DFT results

NiB [Cmcm] was studied in AM05, where its volume equals 8 Å³/atom. When NiB (Cmcm) is measured, the volume is 8.02 Å³/atom (diffraction). dimercury sulfate [P2/c] was studied in optB86b-vdW, where its a equals 6.303 Å, its b-axis lattice constant equals 4.456 Å, its c lattice constant equals 8.498 Å and its angle between the a and c axes equals 92.49 deg. Experiment gives it a = 6.277, b = 4.429, c = 8.36 Å (single crystal, 295 K, single-crystal X-ray diffraction, on the paper's own axes). Within optB88-vdW, chromium germanium carbide MAX phase is found to have a volume of 11 Å³/atom. Within DFT-PBE, titanite-type CaSi2O5 is found to have a volume of 10 Å³/atom. When CaSi2O5 (C2/c) is measured, the volume is 10.00 Å³/atom (diffraction). Ru2MnGe [Fm-3m] was studied in revPBE+D3, where its heat of formation equals -0.3 eV per atom. Within r2SCAN+rVV10, Ag2MoI4O14 [C2/c] is found to have an a of 12.487 Å, a b-axis lattice constant of 5.586 Å, a c lattice constant of 17.323 Å and an angle between the a and c axes of 99.60 deg. Within B3LYP, rhombohedral cesium trichlorogermanate [R3m] (remark: it relaxed far from the starting structure) is found to have a calculated minimum direct energy gap of 4.02 eV. wolframite InTaO4 [P2/c] (on the r2SCAN structure) was studied in PBE0, where its calculated band gap equals 6.1 eV. Fe2Mo3O8 [P63mc] was studied in DFT-PBE, where its heat of formation equals -1.6 eV per atom. Within r2SCANh, Tl4Ta2S11 [P-1] is found to have an a of 8.007 Å, a b-axis lattice constant of 9.040 Å, a c lattice constant of 13.316 Å, a lattice angle α of 72.17 deg, an angle between the a and c axes of 88.99 deg and a γ of 85.06 deg. Within CAM-B3LYP, holmium(III) nitride [Fm-3m] (structure relaxed at the r²SCAN level) (remark: 4f levels left out) is found to have a calculated minimum direct energy gap of 4.13 eV. Measurements on HoN (Fm-3m) find a smallest direct gap of 1.48 eV (film, optical spectroscopy). rocksalt ytterbium(II) sulfide was studied in r2SCANh, where its a equals 5.629 Å. Experimentally, YbS (Fm-3m) has a = 5.68 Å. Ti4Ni2O [Fd-3m] was studied in DFT (r2SCAN), where its total magnetic moment per atom equals 0.4 μ_B/atom. Within r2SCAN+U, brownmillerite Sr2Co2O5 [Ima2] is found to have a total magnetic moment per atom of 0.2 μ_B/atom. Within optB86b-vdW, L12 ScPt3 [Pm-3m] is found to have a total magnetic moment per atom of 0.0 μ_B/atom. disilver dimolybdate [P-1] was studied in DFT (r2SCAN), where its heat of formation equals -1.6 eV per atom.